formula & symmetry & system & measured & functional & remark & calculated band gap [eV] \\
\hline
SnGe3 & R3m & -1.5% uniaxial strain along [11-20] & - & DFT-PBEsol & - & 0.00 \\
InAlN$_{2}$ & P$\bar{4}$m2 & - & Al0.5In0.5N (alloy, wurtzite, P63mc): optical gap = 2.56 eV (film, sputtered on sapphire, degenerate n-type 10^20-10^21 cm-3, Burstein-Moss shifted) & DFT-HSE06 & - & 2.27 \\
KLaTi2O6 & Amm2 & +0.5% biaxial strain in the (001) plane & - & DFT-HSE06 & - & 3.35 \\
rock-salt PbSe & Fm$\bar{3}$m & - & band gap = 0.27 eV (powder, diffuse reflectance) & vdW-DF2 & - & 0.79 \\
Li$_{2}$AgBi & Cmcm & - & - & DFT-PBEsol & doubtful: the gap is so narrow that the bands may be crossed or inverted & 0.10 \\
CdHgZnTe$_{3}$ & P3m1 & +1.6% uniaxial strain along [11-20], other dimensions held & - & DFT-PBE & doubtful: the gap is so narrow that the bands may be crossed or inverted & 0.02 \\
AlB2N3 & Cm & - & - & GW (G₀W₀@PBE) & - & 4.58 \\
CoTa$_{2}$O$_{6}$ & P4$_{2}$/mnm & +0.75% uniaxial strain along [100] & unstrained CoTa2O6 (trirutile, P42/mnm): band gap = 3.22 eV (powder, UV-Vis diffuse reflectance) & RPBE & - & 0.41 \\
LiMo$_{3}$S$_{6}$ & P$\bar{3}$m1 & on the lattice of LiMo3Se6 & - & DFT (LDA) & - & 0.00 \\
SrAl2SnO6 & I-42m & - & - & PBE0@PBE & - & 3.13 \\
GeBi2Sb2Te7 & P3m1 & - & - & HSE06@PBE & doubtful: the step to a band edge, which was taken from another method's bands, may not hold here & 0.47 \\
InAg$_{3}$O$_{2}$ & Cmce & -0.5% biaxial strain in the (100) plane & - & PBE+D3(BJ) & - & 0.00 \\
Hf$_{2}$ZrCAs & R3m & - & - & DFT-r2SCAN & - & 0.00 \\
Pb$_{8}$C$_{7}$Ge & P3m1 & at 6 GPa & - & DFT (LDA) & - & 0.00 \\
Al$_{4}$HfZrC$_{5}$ & R3m & -1% biaxial strain in the (0001) plane & - & DFT-r2SCAN & - & 0.00 \\
Pb2Si3Ge5 & I-4m2 & on the lattice of Sn2Si3Ge5 & - & rev-vdW-DF2 & - & 0.00 \\
GaAlPSb & Pmm2 & - & - & DFT-HSE06 & doubtful: the step to a band edge, which was taken from another method's bands, may not hold here & 1.00 \\
CoCuAl$_{2}$ & P4/mmm & at 10 GPa & - & DFT-PBE & - & 0.00 \\
Nb$_{4}$SSe$_{7}$ & P3m1 & -3% biaxial strain in the (0001) plane & - & rev-vdW-DF2 & - & 0.00 \\
CdMg3O4 & P-4m2 & - & - & DFT (LDA) & - & 1.64 \\
InAl$_{3}$O$_{6}$ & R3 & -0.75% biaxial strain in the (10-10) plane & - & PBE0@PBE & - & 5.96 \\
MgIrP$_{2}$ & R3m & - & - & DFT-PBE & - & 0.00 \\
K$_{4}$SnO$_{4}$ & P$\bar{1}$ & -1.5% biaxial strain in the (001) plane & - & HSE06@PBE & - & 4.12 \\
Y$_{2}$InN$_{3}$ & P$\bar{3}$m1 & - & - & DFT-HSE06 & - & 2.36 \\
Si$_{5}$GeN$_{8}$ & Pm & - & - & mBJ & - & 5.19 \\
Sn$_{5}$Si$_{3}$ & P3m1 & +0.75% biaxial strain in the (0001) plane & - & DFT-PBEsol & - & 0.00 \\
Y$_{2}$O$_{3}$ & P$\bar{3}$m1 & on the lattice of La2O3 & unstrained Y2O3 (Ia-3): band gap = 5.6 eV (approximate) & revPBE & - & 3.50 \\
ScSbTe$_{3}$ & Immm & at 4 GPa & - & DFT-PBE & - & 0.00 \\
HfSSe & - & 2D form, +1.6% biaxial strain in its plane & - & HSE06@PBE & - & 1.78 \\
monoclinic InSe & - & - & InSe (phase not stated): band gap = 1.27 eV (single crystal, n-type, long-wavelength photoresponse cut-off, photocurrent spectrum cut-off) & GW (G₀W₀@PBE) & - & 0.99 \\
Pb$_{3}$GeSe$_{4}$ & Pm$\bar{3}$m & on the lattice of Ba3GeSe4 & - & DFT-PBE & - & 0.41 \\
Pb$_{2}$TiSnO$_{6}$ & P4/mmm & - & - & mBJ & - & 2.57 \\